Crystal	Symmetry	Functional	Result	expt.
RhCa$_{3}$O$_{6}$	No. 14	r2SCAN	magnetic moment 0.00 μB/atom	-
Os$_{2}$ScB$_{2}$	No. 70	r2SCAN	volume 13.7 Å³/atom	-
ZnSrB$_{2}$O$_{5}$	No. 7	PBE	calculated band gap 3.70 eV	-
W$_{2}$Sr$_{3}$O$_{9}$	No. 166	r2SCAN	density 7.15 g/cm³; energy above competing phases 23 meV/atom; cohesive energy 6.26 eV/atom	-
CrCoAs$_{2}$S$_{2}$	No. 4	r2SCAN	formation energy -0.50 eV/atom	-
Al$_{2}$Au$_{3}$CuMn$_{2}$	No. 224	PBE	magnetic moment 0.95 μB/atom	-
magnesite (MgCO3)	R-3c	AFQMC on the volume (with the RPA's size correction and r2SCAN+rVV10's curve)	volume by AFQMC 9.27 Å³ per atom; bulk modulus by AFQMC 116 GPa	volume 9.29 Å³/atom (diffraction), bulk modulus 114 GPa (magnesite, single crystal, 298 K, adiabatic)
LiAg	Pmmn	r2SCAN	formation energy -0.14 eV/atom	-
Sc6NiSnTe	P-6	PBE	largest atomic moment 0.05 μB; magnetisation 0.03 T; size of the spin polarisation at Fermi level 10 %; lead of parallel spins over the best other order 0.0 meV per magnetic atom	-
SrNaP	No. 189	HSEsol	magnetic moment 0.00 μB/atom	-
cinnabar (mercury(II) sulfide)	No. 154	HSE06	calculated band gap 2.21 eV	band gap 2.1 eV (cinnabar (alpha), direct)
CsC$_{2}$N$_{2}$I$_{3}$	No. 59	r2SCAN+rVV10	formation energy -0.03 eV/atom	-
hafnium(IV) sulfide	No. 164	r2SCAN	density 5.70 g/cm³; energy above competing phases -96 meV/atom; cohesive energy 5.89 eV/atom	density 6.03 g/cm³
ordered In$_{0.25}$Al$_{0.75}$P	No. 4	r2SCANh	calculated least direct gap 2.64 eV; density 3.07 g/cm³; energy above competing phases 10 meV/atom	-
lutetium scandium oxide	No. 161	PBE	calculated least direct gap 4.51 eV	-
pyrite-type silicon diphosphide	No. 205	PBE	magnetic moment 0.00 μB/atom	-